Calculated properties

## tetragonal TiVO4 in I-4m2, initial space group: Pmn21
MACE-MPA-0 (machine-learned potential) results
relative energy vs. the P21/c polymorph: 5.59 meV/atom

## PtS in P42/mmc
PET-OMAD-S (machine-learned potential) results
atomic volume: 18.3 Å3/atom
experiment: volume 18.36 Å³/atom (diffraction)

## hexagonal BP in P-6m2
LDA results
remark: doubtful
directionally averaged hole effective mass (harmonic mean): 0.209 mₑ

## hexagonal TiMoS4 in P-6m2, lattice fixed to that of WMoS4
PBE+D3(BJ) results
remark: doubtful
N(E) within ~0.2 eV of EF: 0.153 states/eV per atom